With LDA+U, by the generalised Bloch theorem, we obtain for monoclinic Fe₃GaK₄O₈ (Cc) a spin-spiral stabilisation energy relative to the most stable collinear order (generalised Bloch theorem) of 8.3 meV per magnetic atom.
With r2SCAN meta-GGA, we obtain for monoclinic P₃Sr(111) surface (C2/m) an E_surf of 0.68 J/m².
Calculations on KSrGeNbO6 (F-43m) with HSE06 hybrid DFT yield a calculated minimum direct band gap of 4.53 eV.
Calculations on tetragonal BaBe₂N₂ (I4/mcm) with HSE06 hybrid DFT yield a calculated band-gap energy of 2.32 eV.
Calculations on monoclinic B₄Ga₉ (C2/m) (no spin) with r2SCAN meta-GGA yield a formation energy of 0.09 eV/atom.
Calculations on hexagonal Al₃Bi₄Ta₃ (P6/mmm) with r²SCAN+rVV10 yield a calculated band-gap energy of 0.00 eV.
With r²SCAN+rVV10, we obtain for triclinic F₂NbTe (P-1) a mean atomic volume of 18.7 Å³/atom.
With r2SCAN meta-GGA, we obtain for α-molybdenum monoboride a formation energy of -0.53 eV/atom. Experiment gives it a formation enthalpy of -0.5384 eV/atom (powder, 298 K).
Calculations on hexagonal palladium monotelluride with the RPA on formation and cohesion (on r²SCAN's orbitals) yield an E_f (RPA) of -0.34 eV/atom and a cohesive energy E_coh from ACFDT-RPA of 3.24 eV/atom. In the lab, PdTe (P63/mmc) shows a formation enthalpy of -9 kcal/mol (298 K) and a cohesive energy of 626 kJ/mol, or 3.24 eV per atom (heats of formation).
Calculations on orthorhombic Bi₂Mg₂O₅ (Pnma) (no spin) with r²SCAN+U+rVV10 yield a formation energy of -2.03 eV/atom.
Calculations on orthorhombic Mg₂Te₃Zn(010) surface (Cmc2₁) with r2SCAN meta-GGA yield an E_surf of 0.32 J/m².
Calculations on monoclinic S₅WZr (P2₁/m) with r²SCAN+rVV10 yield a formation energy of -1.08 eV/atom.
With PET-MAD, harmonic, on a structure that the potential relaxed and DFT didn't, we obtain for CdBe2O3 (Pca21) a wavenumber of the lowest-lying q = 0 optical phonon computed with an ML potential (negative for an unstable mode) of 37 cm^-1, a ML-potential frequency of the top Gamma-point phonon excluding the LO shift of 1006 cm^-1, a minimum phonon frequency over cell-doubling q-points with a machine-learned interatomic potential (negative values denote imaginary frequencies) of 19 cm^-1, a largest imaginary phonon frequency from a machine-learning potential (given as negative, 0 if none) of 0 cm^-1, a highest phonon wavenumber calculated with a machine-learning force field of 1020 cm^-1 and a MLIP-predicted mean phonon wavenumber of 484 cm^-1.
Calculations on hexagonal InN₃Nb₂ (P-6m2) (no spin) with r2SCAN meta-GGA yield a formation energy of -0.75 eV/atom.
Calculations on orthorhombic MoN₆W₂ (Cmcm) with r2SCAN meta-GGA yield a formation energy of -0.38 eV/atom.
Calculations on orthorhombic AsCsMn₄Te₃ (Amm2) with r²SCAN+rVV10 yield a volumetric mass density of 4.54 g/cc, a formation energy with respect to competing phases of 31 meV/atom and an atomisation energy per atom of 3.49 eV/atom.